{"formula": "(110) MnFeAl2 surface", "sg": "Fm-3m, no. 225", "case": "8.2 Å film", "xc": "optPBE-vdW", "density of states within about 0.2 eV of the Fermi level [states/eV per atom]": 0.688, "spin polarisation near the Fermi level [%]": -36.07, "largest spin moment on one atom [μB]": 2.861}
{"formula": "(010) Ti3VC2N2 surface", "sg": "C2/m, no. 12", "case": "6.0 Å film", "xc": "r2SCAN+D3(BJ)", "remark": "doubtful: the average over energy may be far from the value at the Fermi level itself, and can even change the other way", "density of states within about 0.2 eV of the Fermi level [states/eV per atom]": 0.460}
{"formula": "(100) Ag4Zn5 surface", "sg": "I4/mmm, no. 139", "case": "4.1 Å film", "xc": "DFT (r2SCAN)", "density of states within about 0.2 eV of the Fermi level [states/eV per atom]": 0.480}
{"formula": "AuAg4Zn4", "sg": "I4/mmm", "case": "(110) surface, 6.2 Å film", "xc": "AM05", "density of states within about 0.2 eV of the Fermi level [states/eV per atom]": 0.345}
{"formula": "(110) Rh4PdGa5 surface", "sg": "P4/mmm, no. 123", "case": "8.4 Å film", "xc": "DFT-PBEsol", "density of states within about 0.2 eV of the Fermi level [states/eV per atom]": 0.522}
{"formula": "(10-11) Pt2Sn3 surface", "sg": "R-3c, no. 167", "case": "11.1 Å film", "xc": "DFT (LDA)", "remark": "doubtful", "density of states within about 0.2 eV of the Fermi level [states/eV per atom]": 0.541}
{"formula": "Ni3Fe", "sg": "P4/nmm", "case": "(100) surface, 4.9 Å film", "xc": "r2SCAN+rVV10", "density of states within about 0.2 eV of the Fermi level [states/eV per atom]": 0.838, "spin polarisation near the Fermi level [%]": -61.09, "largest spin moment on one atom [μB]": 3.087}
{"formula": "HfTi3C2As2", "sg": "P3m1", "case": "(11-20) surface, 4.8 Å film", "xc": "DFT (r2SCAN)", "density of states within about 0.2 eV of the Fermi level [states/eV per atom]": 0.398}
{"formula": "(110) TiTa2Nb2 surface", "sg": "C2/m, no. 12", "case": "13.0 Å film", "xc": "HISS", "density of states within about 0.2 eV of the Fermi level [states/eV per atom]": 0.922}
{"formula": "Ra2YMoO6", "sg": "Fm-3m, no. 225", "xc": "HISS", "density of states within about 0.2 eV of the Fermi level [states/eV per atom]": 0.356}
{"formula": "Mn2PtPd", "sg": "Pmmm, no. 47", "experiment": "Mn2PtPd (L1_0 (CuAu-I type), Pt/Pd disordered, P4/mmm): ordered moment 4.093 μB (for Mn, 296 K, neutron powder diffraction)", "xc": "OFR2", "remark": "not the ground state", "density of states within about 0.2 eV of the Fermi level [states/eV per atom]": 0.337, "mean Fermi velocity [10⁵ m/s]": 6.987, "spin polarisation near the Fermi level [%]": -21.65, "largest spin moment on one atom [μB]": 3.952}
{"formula": "(10-10) WCo5 surface", "sg": "P-62m, no. 189", "case": "11.3 Å film", "xc": "DFT-PBEsol", "density of states within about 0.2 eV of the Fermi level [states/eV per atom]": 1.267, "spin polarisation near the Fermi level [%]": -38.74, "largest spin moment on one atom [μB]": 1.449}
{"formula": "Ti8Zn", "sg": "I4/mmm, no. 139", "xc": "hybrid DFT (HSE06)", "density of states within about 0.2 eV of the Fermi level [states/eV per atom]": 0.648}
{"formula": "TiV5", "sg": "C2/m", "case": "(110) surface, 10.9 Å film", "xc": "DFT-PBEsol", "density of states within about 0.2 eV of the Fermi level [states/eV per atom]": 1.466}
{"formula": "(11-20) PdAuSnBi surface", "sg": "P3m1, no. 156", "case": "4.3 Å film", "xc": "BLYP", "density of states within about 0.2 eV of the Fermi level [states/eV per atom]": 0.526}
{"formula": "(100) VMo4 surface", "sg": "C2/m, no. 12", "case": "12.6 Å film", "xc": "hybrid DFT (HSE06)", "density of states within about 0.2 eV of the Fermi level [states/eV per atom]": 0.521}
{"formula": "Al", "case": "(0001) surface slab, about 14 Å thick, with Ag for the outermost Al", "xc": "DFT (LDA)", "remark": "doubtful", "density of states within about 0.2 eV of the Fermi level [states/eV per atom]": 0.482}
{"formula": "(100) Nb3B4 surface", "sg": "Immm, no. 71", "case": "4.7 Å film", "xc": "DFT-PBEsol", "density of states within about 0.2 eV of the Fermi level [states/eV per atom]": 0.455}
{"formula": "(110) ScTa4Fe5 surface", "sg": "P4/mmm, no. 123", "case": "8.6 Å film", "xc": "DFT (r2SCAN)", "density of states within about 0.2 eV of the Fermi level [states/eV per atom]": 0.830, "spin polarisation near the Fermi level [%]": 5.12, "largest spin moment on one atom [μB]": 2.376}
{"formula": "(11-20) TaWN2 surface", "sg": "P3m1, no. 156", "case": "6.0 Å film", "xc": "DFT (r2SCAN)", "remark": "doubtful: the cells may differ in a second way, such as a distortion that only some of them made, so their differences needn't come from the stated change", "density of states within about 0.2 eV of the Fermi level [states/eV per atom]": 0.377}
{"formula": "(10-10) Ca2Pd4InSn surface", "sg": "P-3m1, no. 164", "case": "11.8 Å film", "xc": "r2SCAN+SOC", "density of states within about 0.2 eV of the Fermi level [states/eV per atom]": 0.498}
{"formula": "V4Ni2P3", "case": "(010) surface slab, about 10 Å thick ({10-10} on the underlying hexagonal axes), with Nb for the outermost V", "xc": "DFT-PBEsol", "density of states within about 0.2 eV of the Fermi level [states/eV per atom]": 0.783}
{"formula": "(001) ScZr2Fe surface", "sg": "Pnma, no. 62", "case": "8.5 Å film", "xc": "DFT (r2SCAN)", "density of states within about 0.2 eV of the Fermi level [states/eV per atom]": 1.296}
{"formula": "Sr6Sb3O2", "case": "(101) surface slab, about 15 Å thick (on the ordered crystal's own axes)", "xc": "DFT-PBEsol", "density of states within about 0.2 eV of the Fermi level [states/eV per atom]": 0.596}
{"formula": "(110) W5Ag2 surface", "sg": "C2/m, no. 12", "case": "13.1 Å film", "xc": "r2SCAN+SOC", "density of states within about 0.2 eV of the Fermi level [states/eV per atom]": 0.615}
{"formula": "MnCoSe2", "sg": "P-4m2, no. 115", "case": "2D slab, 1 layer", "xc": "rVV10", "remark": "doubtful", "density of states within about 0.2 eV of the Fermi level [states/eV per atom]": 0.888, "spin polarisation near the Fermi level [%]": -15.55, "largest spin moment on one atom [μB]": 2.471}
{"formula": "V", "case": "(0001) surface slab, about 11 Å thick, with Mn for the outermost V", "xc": "DFT (r2SCAN)", "density of states within about 0.2 eV of the Fermi level [states/eV per atom]": 1.272}
{"formula": "(0001) Ca4Pt3 surface", "sg": "R-3m, no. 166", "case": "7.9 Å film", "xc": "r2SCAN+SOC", "density of states within about 0.2 eV of the Fermi level [states/eV per atom]": 0.228}
{"formula": "InSn2Se4", "sg": "I-42d", "case": "(110) surface, 3.5 Å film", "xc": "DFT (r2SCAN)", "density of states within about 0.2 eV of the Fermi level [states/eV per atom]": 0.395}
{"formula": "PdNiCu2", "sg": "R-3m, no. 166", "xc": "v2-sregTM", "density of states within about 0.2 eV of the Fermi level [states/eV per atom]": 0.692, "mean Fermi velocity [10⁵ m/s]": 4.261, "spin polarisation near the Fermi level [%]": -23.44, "largest spin moment on one atom [μB]": 0.193}
{"formula": "FeCo3Pd3", "sg": "Imm2", "xc": "hybrid DFT (HSE06)", "density of states within about 0.2 eV of the Fermi level [states/eV per atom]": 0.311, "spin polarisation near the Fermi level [%]": -30.64, "largest spin moment on one atom [μB]": 3.468}
{"formula": "(110) Y2PdAg surface", "sg": "P4/mmm, no. 123", "case": "14.9 Å film", "xc": "r2SCAN+rVV10", "remark": "doubtful", "density of states within about 0.2 eV of the Fermi level [states/eV per atom]": 0.652}